Computed values

compound, symmetry, case, experiment, method, remark, result
MgHfZrPd, P4mm, -, -, r2SCAN meta-GGA, -, volume 19.9 Å³ per atom
monoclinic In₂SSe₂, C2/m, -, -, DD-RSH-CAM, -, calculated band gap 1.38 eV
cubic lithium tetrathioantimonate, P-43m, "ε_biax = +1% in the (001) plane, all other strains zero", -, GGA-PBEsol, -, total energy per atom referenced to zero strain 0.868 meV per atom; mean in-plane stress (negative in compression) 0.640 GPa
tetragonal ordered Sn₀.₁Ge₀.₃Si₀.₆, I-4m2, -, -, LDA (VWN), doubtful: the gap is so narrow that the bands may be inverted, directional harmonic mean hole mass ⟨1/mh*⟩⁻¹ 0.146 m₀
Cd3HgTe4, R3m, -, -, AM05, doubtful: it includes the strain energy of another functional's geometry, formation enthalpy -0.35 eV/atom
hexagonal Zr₂N₂Te, P6₃/mmc, (0001)-plane biaxial strain: +2%, -, HSE06 hybrid DFT, -, volume 16.9 Å³ per atom
monoclinic ordered GeS₀.₅Te₀.₅Se, Cm, -, -, HSE06+D3(BJ), doubtful, directional harmonic mean hole mass ⟨1/mh*⟩⁻¹ 0.528 m₀
Be2Mg2Se3Te, R3m, +2% uniaxial strain along [1-100], -, r2SCAN meta-GGA, -, "lowest zone-center optical phonon frequency (negative if imaginary) 29.16 cm⁻¹; relative permittivity εr (electronic contribution, averaged over directions) 5.222; direction-averaged n(0) 2.285"
rhombohedral Au₃Ba₂, R-3m, -, -, MACE-MPA-0 (machine-learned potential), -, formation enthalpy -0.72 eV/atom
hydrogen bromide phase III, Cmc2₁, at a pressure of 1.5 GPa, "HBr (Cmc21): a = 6.12, b = 5.44, c = 5.614 Å (diffraction, on the paper's own axes); HBr (cubic, Fm-3m) at ambient pressure: density 2.78 g/cm³ (100 K)", HSE06+D3, -, unit cell dimension a 6.017 Å; lattice parameter b 5.053 Å; lattice constant c 5.331 Å; theoretical density 3.316 g/cm^3; mean distance to the closest neighbouring atom 1.445 Å; min. H–1NN distance 1.445 Å
orthorhombic Ag₂Sr₂AsPO₈, Amm2, -, -, r2SCAN+D4, -, static dielectric constant 10.6
rhombohedral AuSbSe₂, R-3m, -, -, N12, -, volume 30.3 Å³ per atom
CoFe2Cu2, P2/m, -, -, GGA-PBEsol, -, magnetic moment per atom 1.34 μ_B/atom
trigonal Sc₂CH₂, P-3m1, -, -, AM05, -, average DOS within approximately ±0.2 eV of the Fermi level 0.144 states/eV per atom
cubic SnCoMn₂, F-43m, uniaxial strain ∥ [111]: -1.2%, -, MACE-MPA-0 (machine-learned potential), -, total energy per atom referenced to zero strain 1.574 meV per atom; stress along the uniaxial loading direction (positive for tension) -3.112 GPa
orthorhombic Pb₃ZrHf₂, Cmmm, -, -, HSE06 hybrid DFT, -, calculated band gap 0.00 eV
orthorhombic In₂AgBaGe, Imm2, -, -, optB86b-vdW, -, volume 26.1 Å³ per atom
orthorhombic AuAgBaSe₂, Cmme, -, -, GGA-PBEsol, -, aggregate shear-wave velocity VS 1.391 km s⁻¹; θD^el 161.0 K
zircon-type hafnium(IV) silicate, -, (100)-plane biaxial strain: +2%, -, DFT-LDA, -, total energy per atom referenced to zero strain 14.37 meV per atom; mean in-plane stress (negative in compression) 10.73 GPa
trigonal Al₄GaInSb₆, P3m1, -, -, GW (G0W0 from r2SCAN), -, calculated band gap 0.98 eV
rhombohedral ordered Na₀.₅Li₀.₅SnCl₃, R3, -, -, GGA-PBEsol, -, electron effective mass m* 1.16 m₀
tetragonal AlPSe₄, I-4, lattice fixed to that of AlPS₄, -, MN12-SX, -, calculated band gap 1.92 eV
trigonal Mo₂HfSiC₄, P3m1, -, -, LAK, -, formation enthalpy 0.05 eV/atom
rhombohedral CdB₂SiO₆, R-3, -, -, TASK, -, directional harmonic mean hole mass ⟨1/mh*⟩⁻¹ 1.620 m₀
rhombohedral AgNi₂Fe, R-3m, -, -, HSE06 hybrid DFT, -, average DOS within approximately ±0.2 eV of the Fermi level 0.336 states/eV per atom; spin polarization ratio near the Fermi energy -37.21 %; largest atomic spin magnetic moment 3.412 μB
monoclinic Fe₃Y₂LaSi₆, C2/m, -, -, HSE06 hybrid DFT, -, average DOS within approximately ±0.4 eV of the Fermi level 0.530 states/eV per atom; highest Γ-point phonon frequency of the simulation cell 411.1 cm⁻¹; ΔH_mix relative to LaFeSi₂ (R-3m) and YFeSi₂ (R-3m) 12.66 meV per atom
trigonal SnVS₂Se₂, P-3m1, "ε_biax = +2% in the (0001) plane, all other strains zero", -, HSEsol, -, largest atomic spin magnetic moment 1.435 μB
rhombohedral nickel(III) fluoride, R-3c, -, -, HSE06 hybrid DFT, -, calculated band gap 0.00 eV
tetragonal AuPt₂Mg₃, P4/mmm, (110)-plane biaxial strain: +1.5%, -, PET-OMAD-S (machine-learned potential), -, lowest zone-center optical phonon frequency (negative if imaginary) 54.34 cm⁻¹
LuPd2Sn, Fm-3m, +2.25% shear strain between [001] and [110], -, MACE-MPA-0 (machine-learned potential), without LO-TO splitting, highest phonon wavenumber at q = 0 (without LO–TO splitting) 143 cm⁻¹
L10 FeNi, P4/mmm, under +2.4% shear between [001] and [100], -, TPSS, -, calculated band gap 0.00 eV
monoclinic Al₃CaGe, Cm, -, -, r2SCAN meta-GGA, -, average DOS within approximately ±0.2 eV of the Fermi level 0.455 states/eV per atom; ħω_p (directional average) 5.345 eV; (ρλ)_avg over directions 13.22 10⁻¹⁶ Ω m²